First-principles data

Compound; Space group; System; Functional; V/N [Å³/atom]; expt.
BaCd2PSb; P3m1; -; DFT (PBEsol); 28.3; -
trigonal Al4C4Zr; P-3m1, #164; under 16 GPa; DFT (PBE); 11.0; -
orthorhombic CoKO2; Cmme, #67; -; DFT (PBEsol); 13.9; CoKO2 (P4/nmm): volume = 14.36 Å³/atom (diffraction)
cubic ordered GaSb0.75P0.25; P-43m, #215; -; MACE-MPA-0 (machine-learned potential); 27.3; -
cubic CdGa4MgO8; F-43m, #216; under biaxial strain of +1% in the (001) plane; SevenNet-0+D3(BJ) (machine-learned potential); 11.2; -
cubic silver monoiodide; Fm-3m, #225; under biaxial strain of +1.6% in the (001) plane; PET-OMAD-S+D3(BJ) (machine-learned potential); 26.0; unstrained AgI (P6mm): volume = 34.45 Å³/atom (diffraction)
hexagonal GePd6Si2; P-6, #174; -; r2SCAN meta-GGA; 14.5; -
hexagonal vanadium diboride; P63/mmc, #194; -; DFT (PBEsol); 8.2; VB2 (P6/mmm): volume = 7.82 Å³/atom (diffraction)
orthorhombic Si6Ta2Ti; C222, #21; -; PET-OMAD-S (machine-learned potential); 14.2; -
monoclinic ordered Ge0.5Si4.5C; Cm, #8; -; PET-OMAD-S (machine-learned potential); 16.4; -
orthorhombic NbSi4Ti; F222, #22; -; DFT (PBEsol); 14.1; -
Hf2Ti3N5; R-3m; +1.6% uniaxial strain along [0001]; DFT (PBEsol); 10.2; -